Simulation summary

Crystal  Symmetry  System  Functional  Result  experiment
EuPdGa3  Cmcm, No. 63  -  PBE+U  cell parameter a 6.480 Å; cell length b 10.50 Å; cell length c 6.019 Å  a = 6.407, b = 10.382, c = 5.937 Å (single crystal, single-crystal X-ray diffraction, on the paper's own axes)
2H-SiC  P63mc  +1% biaxial strain in the (0001) plane  PBEsol  cell parameter a 3.108 Å; cell length c 5.040 Å; density ρ 3.157 g/cm^3; mean nearest-neighbor separation 1.898 Å; shortest Si–neighbor distance in the first coordination shell 1.898 Å; longest Si bond length in the first coordination shell 1.901 Å  unstrained SiC (2H wurtzite, P63mc): density 3.2 g/cm³ (single crystal, X-ray density, X-ray diffraction); unstrained SiC (wurtzite, P63mc): a = 3.076, c = 5.048 Å (298 K)
Ga6PAs5  Cm, No. 8  -  PBE  cell parameter a 6.987 Å; cell length b 12.10 Å; cell length c 6.987 Å; density ρ 4.912 g/cm^3; mean nearest-neighbor separation 2.445 Å; lattice angle β of the conventional cell 109.4 °  -
Mg2Cd2HgSe5  P3m1  +3% biaxial strain in the (11-20) plane  PBE  cell parameter a 4.419 Å; cell length c 36.29 Å; density ρ 4.846 g/cm^3; mean nearest-neighbor separation 2.671 Å; shortest Se–neighbor distance in the first coordination shell 2.634 Å; longest Se bond length in the first coordination shell 2.751 Å  -
GaAlBi2  P3m1, No. 156  -  r2SCAN  cell parameter a 4.484 Å; cell length c 7.392 Å; density ρ 6.641 g/cm^3; mean nearest-neighbor separation 2.751 Å  -
LiOsCa2O6  Fm-3m  -  PBE  cell parameter a 7.718 Å; density ρ 5.393 g/cm^3; mean nearest-neighbor separation 2.060 Å; shortest Ca–neighbor distance in the first coordination shell 2.729 Å; longest Ca bond length in the first coordination shell 2.729 Å  -
BiSb3Se2Te4  Cm, No. 8  +2.25% strain applied along the [010] axis  PBE+D3(BJ)  cell parameter a 19.58 Å; cell length b 4.313 Å; cell length c 7.264 Å; density ρ 6.794 g/cm^3; mean nearest-neighbor separation 2.961 Å; shortest Sb–neighbor distance in the first coordination shell 2.794 Å  -
InGaO3  Cm  +1.5% uniaxial strain along [010]  PBEsol  cell parameter a 12.41 Å; cell length b 3.278 Å; cell length c 6.026 Å; density ρ 6.379 g/cm^3; mean nearest-neighbor separation 1.943 Å; shortest O–neighbor distance in the first coordination shell 1.850 Å  -
Pb2Si3CGe4  R3m, No. 160  at a pressure of 4.5 GPa  PBEsol  cell parameter a 3.834 Å; cell length c 49.44 Å; density ρ 6.340 g/cm^3; mean nearest-neighbor separation 2.288 Å; shortest Ge–neighbor distance in the first coordination shell 2.329 Å; longest Ge bond length in the first coordination shell 2.593 Å  -
Y2Fe17C  C2/m, No. 12  -  PBE  cell parameter a 9.592 Å; cell length b 8.592 Å; cell length c 6.399 Å; lattice angle β of the conventional cell 99.00 °  -
KLaTi2O6  Amm2, No. 38  -  PBE  cell parameter a 7.860 Å; cell length b 5.586 Å; cell length c 5.605 Å; density ρ 4.989 g/cm^3; mean nearest-neighbor separation 2.066 Å; shortest K–neighbor distance in the first coordination shell 2.753 Å  -
TaNb2N3  Amm2, No. 38  -  PBEsol  cell parameter a 2.862 Å; cell length b 2.931 Å; cell length c 15.23 Å; density ρ 10.62 g/cm^3; mean nearest-neighbor separation 2.210 Å; shortest N–neighbor distance in the first coordination shell 2.201 Å  -
SrNi2C2  Fddd, No. 70  -  PBE  cell parameter a 5.890 Å; cell length b 9.165 Å; cell length c 9.195 Å  -
ZnFe2Se4  Fd-3m, No. 227  spin-restricted  PBE  cell parameter a 10.18 Å; density ρ 6.212 g/cm^3; mean nearest-neighbor separation 2.415 Å  -
YGe2SbTe5  P3m1, No. 156  (0001)-plane biaxial strain: +1.5%  rev-vdW-DF2  cell parameter a 4.340 Å; cell length c 17.01 Å; density ρ 5.948 g/cm^3; mean nearest-neighbor separation 2.996 Å; shortest Sb–neighbor distance in the first coordination shell 3.003 Å; longest Sb bond length in the first coordination shell 3.278 Å  -
MgGa2GeN4  Pmm2, No. 25  -  PBEsol  cell parameter a 3.184 Å; cell length b 6.484 Å; cell length c 4.508 Å; density ρ 5.217 g/cm^3; mean nearest-neighbor separation 1.886 Å; shortest N–neighbor distance in the first coordination shell 1.839 Å  -
Mg2Cu  Fddd, No. 70  +1% strain applied along the [010] axis  r2SCAN  cell parameter a 5.186 Å; cell length b 9.038 Å; cell length c 18.20 Å; density ρ 3.493 g/cm^3; mean nearest-neighbor separation 2.670 Å; shortest Mg–neighbor distance in the first coordination shell 2.701 Å  Mg2Cu (oF48, Fddd): a = 9.07 Å (on the paper's own axes)
W2Re2S4TeSe3  Pm, No. 6  at a pressure of 2 GPa  PBE+D3(BJ)  cell parameter a 5.569 Å; cell length b 3.192 Å; cell length c 12.37 Å; density ρ 9.315 g/cm^3; mean nearest-neighbor separation 2.442 Å; shortest Re–neighbor distance in the first coordination shell 2.359 Å  -
Cd2Sn2S3Te  Pmmm  at 2 GPa  PBE  cell parameter a 4.041 Å; cell length b 5.876 Å; cell length c 8.083 Å; density ρ 5.936 g/cm^3; mean nearest-neighbor separation 2.821 Å; shortest Te–neighbor distance in the first coordination shell 2.938 Å  -
TaNbCo4  F-43m, No. 216  -  PBEsol  cell parameter a 6.638 Å; density ρ 11.57 g/cm^3; mean nearest-neighbor separation 2.479 Å  -
CrPSe4  -  sheet  PBEsol  cell parameter a 7.470 Å; cell length b 11.47 Å; mean nearest-neighbor separation 2.266 Å; thickness t measured between outermost atomic centres 3.808 Å; shortest Se–neighbor distance in the first coordination shell 2.195 Å; longest Se bond length in the first coordination shell 2.531 Å  -
Ni3Al2  P4/mmm, No. 123  (001)-plane biaxial strain: +0.75%  PBEsol  cell parameter a 2.900 Å; cell length c 13.68 Å; density ρ 6.641 g/cm^3; mean nearest-neighbor separation 2.455 Å; shortest Al–neighbor distance in the first coordination shell 2.428 Å; longest Al bond length in the first coordination shell 2.900 Å  -
FeCrSiGe  P21  -  PBEsol  cell parameter a 4.583 Å; cell length b 4.542 Å; cell length c 4.587 Å; density ρ 7.255 g/cm^3; mean nearest-neighbor separation 2.312 Å; lattice angle β of the conventional cell 91.22 °  -
Mg2Hg4S5Se  P3m1  -  PBE  cell parameter a 4.215 Å; cell length c 20.50 Å; density ρ 5.739 g/cm^3; mean nearest-neighbor separation 2.545 Å  -